Simulation summary

At the r2SCAN+D3(BJ) level, ordered Hf0.8Ti0.2Se2 (C2/m) shows a mean atomic volume of 24.5 A^3/atom.
When LiNbO3 (R3c) is measured, the volume is 10.62 Å³/atom (293 K, diffraction). At the MACE-MPA-0+D3(BJ) (machine-learned potential) level, ferroelectric LiNbO3 (R3c) shows a mean atomic volume of 10.8 A^3/atom.
In the lab, LaTe (Fm-3m) shows a volume of 33.32 Å³/atom (diffraction). According to DFT (PBEsol), rock salt lanthanum monotelluride has a mean atomic volume of 32.6 A^3/atom.
At the SevenNet-l3i5+D3(BJ) (machine-learned potential) level, ordered In0.75Ga0.25S (Cm) shows a mean atomic volume of 25.4 A^3/atom.